* Cu3Al (Pmmn, #59): PBEsol formation energy -0.20 eV per atom; vs experiment: Cu3Al (phase not stated): formation enthalpy -16.8 kcal/mol (298 K)
* GaAl4As5 (Cm): PBEsol lattice parameter along the a axis 13.30 angstrom, b lattice parameter 4.011 angstrom, unit-cell edge length c 9.822 angstrom
* lonsdaleite (carbon), (10-10)-oriented surface, film thickness: 17.4 Å, termination: H: r2SCAN (remark: doubtful: it includes the strain energy of another functional's geometry) E_surf with the bulk solid and H2 molecules as reference states -0.670 J m-2
* Fe4Ni (Fmmm, #69): PET-OMat-S (machine-learned potential) wavenumber of the lowest-lying optical phonon at the Brillouin zone centre (negative if imaginary) 50.26 cm⁻¹
* Ta2V (I4/mmm), (110) surface, 9.0 Å film: PBEsol density of states within about 0.2 eV of the Fermi energy 1.416 states/eV per atom
* BaAl2B2O7 (R32, #155), neutral Ba vacancy defect, cell size N_atoms = 48: PBEsol net spin magnetization integrated over the cell 1.986 Bohr magnetons, maximum local spin moment 0.139 Bohr magnetons
* Zn2SeTe (P3m1, #156): PW91 cell volume per atom 27.1 A^3/atom
* W3MoS8 (P-6m2), V substituting for Mo, 1 in 4: r2SCAN+D3(BJ) substitutional energy 0.00 eV
* cubic GeTe (Fm-3m): MACE-MPA-0 (machine-learned potential) cell volume per atom 27.1 A^3/atom; vs experiment: volume 26.81 Å³/atom (diffraction)
* NbAl12 (Im-3, #204), neutral interstitial B atom, Al-rich case, periodic cell with 26 atoms: optB88-vdW (remark: doubtful: it includes the strain energy of another functional's geometry) E_f 0.42 eV
* Ga6P3Sb2As(100) surface (C2, #5), 6.1 Å thick film: PBE ionization potential 5.11 eV
* In2SeS (Pm, #6), freestanding sheet, 2-layer stack: rev-vdW-DF2 conduction band minimum below the vacuum level 4.94 eV
* TaNbWP3 (P3m1, #156): PBEsol density of states within about 0.4 eV of the Fermi energy 0.343 states/eV per atom
* TiW(100) surface (Cmmm, #65), 9.4 Å thick film: EAM (force field) γ_surf 2.25 J m-2
* MoAlB (C2/c, #15), Mo-site Mn, 1 in every 10 substituted: r2SCAN lattice parameter along the a axis 3.205 angstrom, b lattice parameter 13.94 angstrom, unit-cell edge length c 3.089 angstrom, average of the 6 shortest interatomic distances from the doping site 2.319 angstrom, atomic volume change ΔΩ/Ω_0 -0.581 %
* Mn3Co3AsP2 (P-62m, #189): MACE-MPA-0 (machine-learned potential) cell volume per atom 12.0 A^3/atom